DFT results

* Mo3S3SeTe2 [Cm]: HSE06+D3(BJ) theoretical energy gap 1.16 eV
* Al₃GaN₃P [Cm], +1.5% (010) biaxial strain: GGA-PBEsol theoretical energy gap 0.00 eV
* ordered Rb₀.₅Li₀.₅Cl [Cmcm]: HSE theoretical energy gap 6.52 eV
* Pd2InF8 [C2/m], -0.5% uniaxial strain along [010]: rMS-RPBEl theoretical energy gap 0.00 eV
* TeO2 [Fdd2], at 5 GPa: HSE theoretical energy gap 4.46 eV; vs lab value: TeO2 (α, P41212) at ambient pressure: optical gap = 3.75 eV
* Al₂InN₄Sc [P4̄m2], at 15 GPa: HSE theoretical energy gap 3.47 eV
* NiAs-type titanium monosulfide, under biaxial strain of -2.4% in the (101̄0) plane, other dimensions fixed: HSE theoretical energy gap 0.00 eV
* Hg₃Mg₃S₄Se₂ [P3m1]: GGA-PBEsol (remark: doubtful: the gap is so narrow that the bands may be crossed or inverted) theoretical energy gap 0.03 eV
* CoFeSiW [F4̄3m]: GGA-PBEsol theoretical energy gap 0.00 eV
* AgBr₈CuGa₂ [C2]: HSE theoretical energy gap 3.45 eV
* NiPdSn₂ [P4/mmm]: HISS theoretical energy gap 0.00 eV
* HgTe [F-43m], at 4 GPa: HSE theoretical energy gap 0.16 eV; vs lab value: HgTe (F-43m) at ambient pressure: band gap = 0 eV (a semimetal, at an unstated temperature)
* MgHg5Se4Te2 [P31m]: WC theoretical energy gap 0.00 eV
* Ag₅Sr [F4̄3m], at 0.5 GPa: HISS theoretical energy gap 0.00 eV
* molybdenum diarsenide [C2/m], sheared by +2.25% between the [001] and [010] axes: HSE theoretical energy gap 0.00 eV; vs lab value: unstrained MoAs2 (C2/m): band gap = 0 eV (a metal, no gap)
* arsenic triselenide [C2/m], uniaxially strained by -1% along [010]: PBE0 theoretical energy gap 1.63 eV; vs lab value: unstrained As2Se3 (amorphous): optical gap = 1.8 eV (approximate)